First-principles data

- CoO2, sheet, two layers, parallel, O over O: PBE+D3(BJ) work function 7.68 eV
- BN, two-dimensional crystal, 180°-twisted bilayer with N in the hollow position: r2SCAN+rVV10 ionization energy 6.08 eV
- NaInSe2 (I-42d, tetragonal): DFT (LDA) mean electron mass 0.19 m_e
- ZrS2, two-dimensional crystal, bilayer, 180° twist, S above subsurface S: DFT-PBE calculated smallest direct gap 1.478 eV
- Ti2TaNbRu4 (P4/mmm): DFT-PBEsol volume 14.8 Å³/atom
- TaC (P6_3mc, hexagonal): PBEsol+SOC density of states within about 0.4 eV of the Fermi level 0.358 states/eV per atom
- zinc-blende GaSb (F-43m, cubic): DFT (r2SCAN) volume 28.8 Å³/atom
- Fe4MnPtPd2 (Pmmm, orthorhombic), (2,2) superlattice: revPBE density of states within about 0.4 eV of the Fermi level 1.040 states/eV per atom, spin polarisation near the Fermi level -30.66 %, largest spin moment on one atom 2.942 μB
- ZrSeTe, sheet: DFT (LDA) (remark: doubtful) work function 5.07 eV
- RhPt (P4/mmm, tetragonal), (3,3) superlattice: DFT-PBE volume 14.8 Å³/atom
- LaScAl2O6 (P4/mmm, tetragonal), (1,1) superlattice: SevenNet-l3i5 (machine-learned potential) bulk modulus 199 GPa
- Ge4S2TeSe (Pm, monoclinic), (1,1) superlattice: rVV10 density 4.633 g/cm³, mean distance to the nearest neighbour 2.532 Å, lattice constant a 4.581 Å, lattice constant b 3.917 Å, lattice constant c 11.21 Å, β of the conventional cell 90.33 °
- GeSb2Se4, two-dimensional crystal, 2L, parallel orientation, Se eclipsing Se: rev-vdW-DF2 (remark: doubtful) work function 4.72 eV
- Y2AlGaN4 (P3m1, trigonal), (2,2) superlattice: HSE06@PBE calculated band gap 2.20 eV
- PdNiGe2 (Pmn2_1, orthorhombic): DFT-PBE energy of formation -0.34 eV/atom
- In2NaLiO2 (P4/mmm, tetragonal), (1,1) superlattice: MACE-MPA-0 (machine-learned potential) bulk modulus 69 GPa
- rock-salt HfN (Fm-3m, cubic): PET-MAD-S 1.6 (machine-learned potential) volume 11.6 Å³/atom; vs measured: volume 11.53 Å³/atom (diffraction)
- Mn2NiCuBi2 (P-4m2, tetragonal): SCAN (remark: doubtful: it includes the strain energy of another functional's geometry) energy of formation -0.03 eV/atom
- AlInGaP3 (Pm, monoclinic), (1,1) superlattice: DFT-PBEsol density 3.853 g/cm³, mean distance to the nearest neighbour 2.388 Å, lattice constant a 6.841 Å, lattice constant b 3.955 Å, lattice constant c 9.700 Å, β of the conventional cell 90.06 °
- AlBP2 (P3m1, trigonal): SCAN calculated band gap 0.66 eV
- MoN (P6_3/mmc, hexagonal): DFT (LDA) energy of formation -0.84 eV/atom; vs measured: MoN (phase not stated): formation enthalpy -17 kcal/mol
- PbSnSSe (P4/mmm, tetragonal): PET-OMat-S (machine-learned potential) energy of formation -0.47 eV/atom
- Ta3Ti (Cmmm, orthorhombic): MACE-MPA-0 (machine-learned potential) energy of formation 0.03 eV/atom
- Ta2ZrNbSi3Ge (Pm, monoclinic), (2,2) superlattice: DFT-PBEsol density of states within about 0.4 eV of the Fermi level 0.507 states/eV per atom